DFT results

crystal & symmetry & system & experiment & theory & result \\
\hline
SnGeSeTe & P4/mmm & - & - & DFT-r2SCAN & lattice constant a 4.293 Å; lattice constant c 5.965 Å; density 6.009 g/cm³; mean distance to the nearest neighbour 2.982 Å \\
high cristobalite (silica) & - & uniaxial [111] strain of -2.4% & unstrained SiO2 (high cristobalite (cubic), Fd-3m): a = 7.13 Å (high-temperature form, called alpha in source); unstrained SiO2 (β-cristobalite, Fd-3m): density = 2.2 g/cm³ & DFT-PBEsol & lattice constant a 7.410 Å; density 1.963 g/cm³; mean distance to the nearest neighbour 1.601 Å; shortest distance from Si to its first shell of neighbours 1.594 Å; longest distance from Si to its first shell of neighbours 1.608 Å; mean transverse strain 0.663 % \\
W4SSe7 & P3m1 & +1.6% (0001) biaxial strain & - & rev-vdW-DF2 & lattice constant a 3.338 Å; lattice constant c 25.83 Å; density 8.798 g/cm³; mean distance to the nearest neighbour 2.536 Å; shortest distance from Se to its first shell of neighbours 2.552 Å; longest distance from Se to its first shell of neighbours 2.560 Å \\
CdSn5S6 & Pm & +1.5% (010) biaxial strain & - & r2SCAN+rVV10 & lattice constant a 6.042 Å; lattice constant b 3.970 Å; lattice constant c 12.26 Å; density 5.138 g/cm³; mean distance to the nearest neighbour 2.621 Å; shortest distance from S to its first shell of neighbours 2.563 Å \\
CrNiAs & P-62m & uniaxial [11-20] strain of -0.75% & unstrained CrNiAs (P-62m): a = 6.102, c = 3.654 Å (diffraction) & DFT (LDA) & lattice constant a 5.865 Å; lattice constant c 3.614 Å; density 8.633 g/cm³; mean distance to the nearest neighbour 2.306 Å; shortest distance from Cr to its first shell of neighbours 2.421 Å; longest distance from Cr to its first shell of neighbours 3.065 Å \\
MnCoNi2B2 & Fmm2 & - & - & DFT-PBEsol & lattice constant a 4.127 Å; lattice constant b 7.165 Å; lattice constant c 6.944 Å; density 8.181 g/cm³; mean distance to the nearest neighbour 2.104 Å \\
Bi3As5 & R3m & at p = 2 GPa & - & DFT-PBEsol & lattice constant a 8.162 Å; lattice constant c 10.47 Å; density 8.260 g/cm³; mean distance to the nearest neighbour 2.661 Å; shortest distance from Bi to its first shell of neighbours 2.793 Å; longest distance from Bi to its first shell of neighbours 3.084 Å \\
Ge2Sc2Te5 & P-3m1 & -1.2% (0001) biaxial strain & - & rVV10 & lattice constant a 4.184 Å; lattice constant c 17.40 Å; density 5.497 g/cm³; mean distance to the nearest neighbour 2.945 Å; shortest distance from Ge to its first shell of neighbours 3.002 Å; longest distance from Ge to its first shell of neighbours 3.029 Å \\
MnTe & P63/mmc & - & a = 4.132, c = 6.712 Å (NiAs type); MnTe (hexagonal, P63/mmc): density = 6 g/cm³ (298 K) & DFT-PBEsol & lattice constant a 3.971 Å; lattice constant c 6.190 Å; density 7.172 g/cm³; mean distance to the nearest neighbour 2.766 Å; shortest distance from Mn to its first shell of neighbours 2.766 Å; longest distance from Mn to its first shell of neighbours 3.095 Å \\
Cu3Sn & P63/mmc & -1% (0001) biaxial strain & unstrained Cu3Sn (orthorhombic Cu3Ti type, Pmmn): density = 8.9 g/cm³ & DFT (LDA) & lattice constant a 5.378 Å; lattice constant c 4.228 Å; density 9.702 g/cm³; mean distance to the nearest neighbour 2.566 Å; shortest distance from Cu to its first shell of neighbours 2.528 Å; longest distance from Cu to its first shell of neighbours 2.850 Å \\
MoReSe4 & P-6m2 & - & - & rev-vdW-DF2 & lattice constant a 3.299 Å; lattice constant c 12.87 Å; density 8.184 g/cm³; mean distance to the nearest neighbour 2.537 Å \\
PbZrO3 & Amm2 & -3% biaxial strain in the (100) plane & PbZrO3 (Amm2): a = 4.134, b = 5.89, c = 5.897 Å (diffraction, on the paper's own axes); unstrained PbZrO3 (Pbam): density = 8.3 g/cm³ & DFT-PBEsol & lattice constant a 4.202 Å; lattice constant b 5.685 Å; lattice constant c 5.817 Å; density 8.279 g/cm³; mean distance to the nearest neighbour 2.085 Å; shortest distance from Pb to its first shell of neighbours 2.365 Å \\
Li2CuTi & P4/mmm & at 16 GPa & - & DFT-PBEsol & lattice constant a 3.402 Å; lattice constant c 4.177 Å; density 4.304 g/cm³; mean distance to the nearest neighbour 2.406 Å; mean distance from the Li site to its 12 nearest neighbours 2.598 Å \\
NaLaTi2O6 & I-42m & +1.2% biaxial strain in the (001) plane & - & DFT-PBEsol & lattice constant a 5.470 Å; lattice constant c 7.734 Å; density 5.075 g/cm³; mean distance to the nearest neighbour 2.060 Å; shortest distance from La to its first shell of neighbours 2.473 Å; longest distance from La to its first shell of neighbours 2.735 Å \\
Ba2SrTi3O9 & Cm & +1% (001) biaxial strain & - & DFT-r2SCAN & lattice constant a 9.876 Å; lattice constant b 5.683 Å; lattice constant c 6.869 Å; density 5.598 g/cm³; mean distance to the nearest neighbour 2.059 Å; shortest distance from Sr to its first shell of neighbours 2.692 Å \\
W3NbS4Te4 & P3m1 & -1.2% (0001) biaxial strain & - & r2SCAN+D3(BJ) & lattice constant a 3.342 Å; lattice constant c 26.35 Å; density 8.361 g/cm³; mean distance to the nearest neighbour 2.528 Å; shortest distance from W to its first shell of neighbours 2.424 Å; longest distance from W to its first shell of neighbours 2.711 Å \\
Mo3ReS8 & P-6m2 & - & - & PBE+D3(BJ) & lattice constant a 3.145 Å; lattice constant c 23.98 Å; density 5.907 g/cm³; mean distance to the nearest neighbour 2.398 Å; shortest distance from Re to its first shell of neighbours 2.396 Å; longest distance from Re to its first shell of neighbours 2.396 Å \\
rutile MgF2 & P42/mnm & +1.6% biaxial strain in the (001) plane & unstrained MgF2 (sellaite, P42/mnm): density = 3.148 g/cm³ (artificial material); unstrained MgF2 (tP6, P42/mnm): a = 4.62 Å & DFT-PBE & lattice constant a 4.759 Å; lattice constant c 3.056 Å; density 2.989 g/cm³; mean distance to the nearest neighbour 2.020 Å; shortest distance from Mg to its first shell of neighbours 2.020 Å; longest distance from Mg to its first shell of neighbours 2.044 Å \\
CaHgOS & P63mc & +1.6% (0001) biaxial strain & - & DFT-r2SCAN & lattice constant a 3.913 Å; lattice constant c 12.19 Å; density 5.934 g/cm³; mean distance to the nearest neighbour 2.316 Å; shortest distance from S to its first shell of neighbours 2.598 Å; longest distance from S to its first shell of neighbours 2.598 Å \\
In2SbAsSeTe5 & Pm & +1% biaxial strain in the (001) plane & - & PBE+D3(BJ) & lattice constant a 7.258 Å; lattice constant b 4.207 Å; lattice constant c 9.771 Å; density 6.576 g/cm³; mean distance to the nearest neighbour 2.900 Å; shortest distance from Te to its first shell of neighbours 2.788 Å \\
tetradymite-type Sb2SeTe2 & R-3m & -1.6% biaxial strain in the (0001) plane & unstrained Sb2SeTe2 (rhombohedral tetradymite, R-3m): a = 4.178, c = 29.896 Å (300 K, hexagonal setting, powder XRD) & PBE+D3(BJ) & lattice constant a 4.120 Å; lattice constant c 29.83 Å; density 6.564 g/cm³; mean distance to the nearest neighbour 2.971 Å; shortest distance from Se to its first shell of neighbours 2.979 Å; longest distance from Se to its first shell of neighbours 2.979 Å \\
Te3SeO12 & P4/m & at 2.5 GPa & - & DFT-PBEsol & lattice constant a 5.119 Å; lattice constant c 7.462 Å; density 5.552 g/cm³; mean distance to the nearest neighbour 1.852 Å; shortest distance from Te to its first shell of neighbours 1.865 Å; longest distance from Te to its first shell of neighbours 1.951 Å \\
HfMoN2 & Imm2 & uniaxial [100] strain of -0.5% & - & DFT-PBE & lattice constant a 2.982 Å; lattice constant b 11.59 Å; lattice constant c 5.093 Å; density 11.41 g/cm³; mean distance to the nearest neighbour 2.209 Å; shortest distance from N to its first shell of neighbours 2.193 Å \\
beta-silver telluride & P21/c & +0.75% (001) biaxial strain & Ag2Te (monoclinic beta phase, P21/c): a = 8.162, b = 4.467, c = 8.973 Å (P21/c setting, on the paper's own axes); unstrained Ag2Te (hessite, P21/c): density = 8.5 g/cm³ & DFT-r2SCAN & lattice constant a 8.062 Å; lattice constant b 4.531 Å; lattice constant c 9.012 Å; density 8.185 g/cm³; mean distance to the nearest neighbour 2.863 Å; shortest distance from Te to its first shell of neighbours 2.859 Å \\